| Crystal | Space group | Theory | Remark | Theoretical band gap with SOC [eV] | lab value |
|---|---|---|---|---|---|
| HfZr2NiRh2In3 | Amm2 | r²SCAN | - | 0.00 | - |
| Nb5B2Sb | I4/mcm | r²SCAN | - | 0.00 | - |
| Al3Pt2Y | P6/mmm | r²SCAN | - | 0.00 | - |
| Ti3PtSe6 | R-3 | HSE06 | - | 0.00 | - |
| Pu2CaNa3S6 | C2/m | r²SCAN | - | 0.00 | - |
| Au4Si | C2221 | HSE06 | - | 0.00 | - |
| anti-Th3P4-type Bi3Nd4 | - | r2SCAN+rVV10 | 4f levels left out | 0.00 | - |
| IrFe2Si | P4mm | r²SCAN | - | 0.00 | - |
| CuPt3Ca2Si4 | P-4m2 | r²SCAN | - | 0.00 | - |
| Cd2EuSb2 | P-3m1 | r2SCAN+rVV10 | - | 0.00 | band gap 0.52 eV (4 K, infrared transmission edge) |
| CaAg8Te6 | R-3 | HSE06 | - | 0.00 | - |
| Bi5ZnK6 | Pmmn | HSE06 | - | 0.00 | - |
| ZnLa5Te4 | I4/m | r2SCAN+rVV10 | - | 0.00 | - |
| Ir5RhMo2 | Amm2 | r²SCAN | - | 0.00 | - |
| Zn9Pt4Zr11 | Cmmm | r²SCAN | - | 0.00 | - |
| Ba8AsP3Cl4 | R-3m | HSE06 | - | 1.73 | - |